Nd3ScTi4O14 (space group R-3m) / r2SCAN / volume per atom 12.1 Å³ per atom
Ag2CdIn2S5 (silver cadmium indium sulfide) (space group P21) / r2SCAN / volume per atom 24.8 Å³ per atom
KYSiS4 (space group P21) / r2SCAN / volume per atom 25.3 Å³ per atom
Hf2Br6Cl (space group P-1) / vdW-DF-cx / volume per atom 30.2 Å³ per atom
BaIr2B2H (space group P4/mmm) / r2SCAN / volume per atom 15.0 Å³ per atom
Li2CdCl4 (lithium cadmium chloride) (space group Imma) / r2SCAN / volume per atom 21.5 Å³ per atom
intermetallic HfBeBi (space group Cmcm) / r2SCAN+rVV10 / volume per atom 20.8 Å³ per atom
GdAlSi (gadolinium aluminum silicide) (space group I41md) / r2SCAN / volume per atom 20.6 Å³ per atom
Ra2P2O7 (space group Pnma) / r2SCAN / volume per atom 17.6 Å³ per atom
BaMgSbH (space group P3m1) / r2SCAN+rVV10 / volume per atom 25.3 Å³ per atom
Na2Ti2As2H (space group I4/mmm) / r2SCAN+rVV10 / volume per atom 17.3 Å³ per atom
La2O2Te (space group I4/mmm) / r2SCAN / volume per atom 22.5 Å³ per atom; vs measured: volume 22.26 Å³/atom (diffraction)